{"compound": "trigonal Zr₃NbGa₂C₂", "space_group": "P3m1, no. 156", "method": "vdW-DF", "computed band gap [eV]": 0.00}
{"compound": "tetragonal PbPtO₄", "space_group": "I4₁md, no. 109", "method": "HSE", "computed band gap [eV]": 1.99}
{"compound": "tetragonal CaCo₂Ge₂", "space_group": "I4/mmm, no. 139", "system": "at the lattice parameters of GdCo₂Ge₂", "method": "r²SCAN", "computed band gap [eV]": 0.00}
{"compound": "CoPd3In2", "space_group": "Cm", "method": "HSE", "computed band gap [eV]": 0.00}
{"compound": "wurtzite-stannite Ag₂HgSnSe₄", "system": "+1% uniaxial strain parallel to [001]", "method": "HSE", "computed band gap [eV]": 0.46}
{"compound": "tetragonal niobium arsenide", "space_group": "I4₁md, no. 109", "system": "-0.75% uniaxial strain parallel to [110]", "method": "HSE", "computed band gap [eV]": 0.00, "experiment": "unstrained NbAs (I41md): band gap 0 eV (a metal, no gap)"}
{"compound": "InGa2NAs2", "space_group": "P3m1", "method": "HSE", "computed band gap [eV]": 0.00}
{"compound": "monoclinic WSnTe₄", "space_group": "Cm, no. 8", "method": "HSE", "computed band gap [eV]": 0.00}
{"compound": "rhombohedral Ag₂IrBr₆", "space_group": "R3̄, no. 148", "method": "HSE06+D3(BJ)", "computed band gap [eV]": 0.00}
{"compound": "orthorhombic Pb₄SSeTe₂", "space_group": "Imma, no. 74", "system": "+1.5% shear, axes [010] and [001]", "method": "HSE", "computed band gap [eV]": 0.95}
{"compound": "C20H8N2S4", "space_group": "P21", "system": "at 4.5 GPa", "method": "HSE06+D3(BJ)", "computed band gap [eV]": 2.15}
{"compound": "SrCaIrAuIn4", "space_group": "P1", "system": "-1% biaxial strain in the (001) plane", "method": "HSE", "computed band gap [eV]": 0.00}
{"compound": "monoclinic Cu₂HgGeSeS₂Te", "space_group": "Cm, no. 8", "system": "at the lattice parameters of Cu₂HgSiSeS₂Te", "method": "BEEF-vdW", "remark": "doubtful: the gap is so narrow that the bands may be crossed or inverted", "computed band gap [eV]": 0.02}
{"compound": "tetragonal Au₄Zn₄Ge", "space_group": "I4/mmm, no. 139", "method": "r2SCAN+SOC", "computed band gap [eV]": 0.00}
{"compound": "triclinic YSO", "space_group": "P1, no. 1", "method": "HSE", "computed band gap [eV]": 3.03}
{"compound": "orthorhombic Rb₂Ag₂TiSe₄", "space_group": "C222, no. 21", "method": "PBE0", "computed band gap [eV]": 2.92}
{"compound": "trigonal Ti₅Mo₄", "space_group": "P3̄m1, no. 164", "system": "+1.2% biaxial strain parallel to (101̄0)", "method": "HSE03", "computed band gap [eV]": 0.00}
{"compound": "orthorhombic Ru₆Cd₅P", "space_group": "Immm, no. 71", "method": "GGA-PBEsol", "computed band gap [eV]": 0.00}
{"compound": "In3Al2N5", "space_group": "C2/m", "method": "GW (G₀W₀@HSE06)", "computed band gap [eV]": 2.53, "experiment": "Al0.40In0.60N (alloy, P63mc): optical gap 2.3 eV (film, 298 K, apparent gap, high residual carrier concentration, optical transmittance)"}
{"compound": "rhombohedral In₂Tl₂Al₃Sb₇", "space_group": "R3m, no. 160", "method": "HSE", "computed band gap [eV]": 0.00}
{"compound": "tetragonal Mo₄AlSn", "space_group": "I422, no. 97", "method": "HSE", "computed band gap [eV]": 0.00}
{"compound": "tetragonal RuFe₃Zn₄", "space_group": "P4/mmm, no. 123", "method": "LDA", "computed band gap [eV]": 0.00}
{"compound": "AuInGeSe2S2", "space_group": "C2", "system": "+1.6% uniaxial strain along [100]", "method": "HSE", "computed band gap [eV]": 1.74}
{"compound": "tetragonal CaB₂Se₄", "space_group": "I4/m, no. 87", "method": "HSE", "computed band gap [eV]": 2.89}
{"compound": "H2CdF4", "space_group": "C2/m", "system": "at 7.5 GPa", "method": "DSH", "computed band gap [eV]": 10.47}
{"compound": "orthorhombic In₄P₂BiSb", "space_group": "Pmm2, no. 25", "method": "rVV10", "computed band gap [eV]": 0.00}
{"compound": "monoclinic CuGa₂Te₄", "space_group": "C2, no. 5", "method": "HSE", "computed band gap [eV]": 0.00}
{"compound": "cubic cesium lead trichloride", "system": "-1% biaxial strain parallel to (001)", "method": "GW (G₀W₀@LDA)", "computed band gap [eV]": 3.01}
{"compound": "monoclinic cesium tetraiodozincate", "space_group": "P2₁/m, no. 11", "system": "at the lattice parameters of Cs₂CdI₄", "method": "HSE", "computed band gap [eV]": 4.31}
{"compound": "cubic PbLa₂O₄", "space_group": "Fd3̄m, no. 227", "method": "DD-RSH-CAM", "computed band gap [eV]": 4.51}
{"compound": "CsIrF6", "space_group": "R-3m", "system": "+1.5% uniaxial strain along [0001], other dimensions held", "method": "GGA-PBEsol", "computed band gap [eV]": 0.00}
{"compound": "MnAu6Cd", "space_group": "C2/m", "method": "LDA", "computed band gap [eV]": 0.00}